First-principles data

r2SCAN gives PtCa [#194] a K0 of 72 GPa.
r2SCAN gives AlRuNiMn [#216] a K0 of 192 GPa.
r2SCAN predicts that BiTaO₄ (bismuth tantalate) [#30] has a K0 of 109 GPa.
r2SCAN gives Zn₅Mg₇Sr [#44] a K0 of 49 GPa.
r2SCAN gives Au₃RuLa₄ [#6] a K0 of 67 GPa.
r2SCAN+rVV10 predicts that PdCs₂H₄ [#136] has a K0 of 14 GPa.
r2SCAN predicts that Ga₂Zr [#74] has a K0 of 119 GPa.
r2SCAN+rVV10 gives NaClO₂·3H₂O [#2] a K0 of 18 GPa.
r2SCAN+rVV10 predicts that ordered MgTe₀.₅Se₀.₅ [#122] has a K0 of 44 GPa.
r2SCAN gives Ta2Te [C2/m] a K0 of 113 GPa.
r2SCAN predicts that Sn₇InBa₂ [#115] has a K0 of 40 GPa.
r2SCAN+rVV10 gives YbO₂H₂Cl [#11] a K0 of 63 GPa.
r2SCAN predicts that Ti₅Si₃ (pentatitanium trisilicide) [#140] has a K0 of 141 GPa. In experiments on Ti5Si3 (P63/mcm), the bulk modulus is 140 GPa (single crystal, Hill average of elastic constants measured by resonance).
r2SCAN predicts that SnSc₂S₄ [#63] has a K0 of 63 GPa.
r2SCAN gives NiLa₂Si [#11] a K0 of 48 GPa.
r2SCAN gives Zn₄Ca₅ [#12] a K0 of 26 GPa.
r2SCAN predicts that Al₃Au₂Y₃ [#189] has a K0 of 84 GPa.
r2SCAN predicts that PbBrF [P4/nmm] has a K0 of 38 GPa.
r2SCAN gives Ti6RhZn5 [Immm] a K0 of 126 GPa.
r2SCAN gives CaVNiP2 [I-4m2] a K0 of 72 GPa.
r2SCAN+rVV10 gives La₆SbP₂S₃ [#12] a K0 of 76 GPa.
r2SCAN+rVV10 predicts that MnBaSe₂ [#14] has a K0 of 41 GPa.
r2SCAN+rVV10 gives HfSe₅ [#63] a K0 of 31 GPa.
r2SCAN predicts that Sc2AgSn4 [I4/mmm] has a K0 of 69 GPa.
r2SCAN+rVV10 predicts that C₁₉H₁₆O₂ [#2] has a K0 of 12 GPa.
r2SCAN predicts that RhCr₄V₅ [#123] has a K0 of 141 GPa.
r2SCAN gives NiTiP [#62] a K0 of 205 GPa.
r2SCAN gives In₂Mg₅Sc [#38] a K0 of 50 GPa.
r2SCAN+rVV10 gives SrZnCl4 [I41/a] a K0 of 40 GPa.
r2SCAN gives Sn₃AlPt₂Ca₂ [#8] a K0 of 71 GPa.
r2SCAN gives AgPd [#227] a K0 of 143 GPa.
r2SCAN+rVV10 gives Ag₂BaSiTeSe₃ [#1] a K0 of 36 GPa.